Computed values

STe$_2$V$_2$ in P3m1, -3.6% biaxial strain parallel to (0001) by HSE06 hybrid DFT → computed energy gap 0.00 eV
Cs$_2$PbSnI$_6$ (cesium lead tin iodide) in P4/m by HSE06@PBE → computed energy gap 0.95 eV [expt.: Cs2PbSnI6 (alloy, Pnma): band gap 1.35 eV (film, optical absorption onset)]
PbBe$_2$Ge$_2$ (lead beryllium germanide) in P4/nmm, uniaxially strained by +3% along [100] by PW91 → computed energy gap 0.00 eV
Li$_3$As (lithium arsenide) in P6$_3$/mmc by GGA-PBEsol → computed energy gap 0.61 eV